{"compound": "Ru6Ge2Si", "space_group": "P-6", "system": "+1% biaxial strain in the (0001) plane", "method": "PW91", "density of states within about 0.2 eV of the Fermi level [states/eV per atom]": 0.853, "energy relative to the unstrained cell [meV/atom]": 3.053, "mean in-plane stress, positive in tension [GPa]": 3.451}
{"compound": "MoNiGe4", "space_group": "R-3m", "method": "PET-OMat-S (machine-learned potential)", "remark": "without LO-TO splitting", "highest zone-center phonon frequency [cm-1]": 229}
{"compound": "WSe3", "space_group": "P-421m, #113", "system": "(001) plane strained biaxially by -1.6%", "method": "MACE-MPA-0+D3(BJ) (machine-learned potential)", "remark": "doubtful: it relaxed to a cell whose proportions differ from the given one's by over 8%", "volume [Å³/atom]": 29}
{"compound": "LuMn4Al8", "space_group": "I4/mmm", "system": "at 2 GPa", "method": "PBE", "volume [Å³/atom]": 14}
{"compound": "AuCu3-type Pd3Lu", "method": "revPBE", "mean Fermi velocity [10⁵ m/s]": 4.164}
{"compound": "GaAlN2", "space_group": "P3m1", "experimental value": "Al0.5Ga0.5N (alloy, P63mc): electronic permittivity = 4.4 (film, in the basal plane, infrared ellipsometry)", "method": "PBE", "mean electronic relative permittivity": 5.077, "long-wavelength refractive index (mean over directions)": 2.253, "birefringence (extraordinary less ordinary index)": 0.038}
{"compound": "FeAu2Ni4", "space_group": "R-3m", "method": "MACE-MPA-0 (machine-learned potential)", "shear modulus (Hill average) [GPa]": 56.26, "Young's modulus (Hill average) [GPa]": 151.7, "elastic constant C11 [GPa]": 265.5, "elastic constant C12 [GPa]": 145.9, "elastic constant C13 [GPa]": 107.6, "elastic constant C33 [GPa]": 250.8}
{"compound": "Ti2SrSnO6", "space_group": "P4/mmm, #123", "method": "LAK", "remark": "doubtful", "mean electron effective mass [m_e]": 0.70}
{"compound": "SnAuLi2", "space_group": "F-43m, #216", "method": "LAK", "formation energy [eV/atom]": -0.5}
{"compound": "NbTaSc2O8", "space_group": "Immm, #71", "method": "PBE", "formation energy [eV/atom]": -3.1}
{"compound": "Cr2CoGa", "space_group": "Fm-3m", "method": "RPBE", "net magnetic moment [μB/atom]": 1.5}
{"compound": "zinc-blende HgO", "experimental value": "HgO (Imm2): volume = 16.13 Å³/atom (diffraction)", "method": "r2SCAN", "volume [Å³/atom]": 18}
{"compound": "GeSi3O8", "space_group": "Cmmm", "system": "+1% biaxial strain in the (001) plane", "method": "MACE-MPA-0 (machine-learned potential)", "volume [Å³/atom]": 9}
{"compound": "InNb4C3", "space_group": "P63/mmc, #194", "system": "-1.6% strain applied along the [0001] axis", "method": "SevenNet-l3i5 (machine-learned potential)", "volume [Å³/atom]": 14}
{"compound": "BiSb3S6", "system": "sheet, -0.8% biaxial strain in its plane", "method": "PW91", "electron affinity [eV]": 5.0}
{"compound": "Li3Co2NiO6", "space_group": "C2/m", "system": "-0.8% biaxial strain in the (001) plane", "method": "LDA", "density of states within about 0.4 eV of the Fermi level [states/eV per atom]": 0.458, "spin polarisation near the Fermi level [%]": 35.35, "largest spin moment on one atom [μB]": 0.808}